At the r²SCAN level, Ca₂H₆Mg (space group P-3m1) shows a mean atomic volume of 10.3 Å3/atom.
According to r2SCAN+rVV10, C16H16O14U (space group P-1) has a mean atomic volume of 9.3 Å3/atom. In the lab, it shows a volume of 9.72 Å³/atom (150 K, diffraction).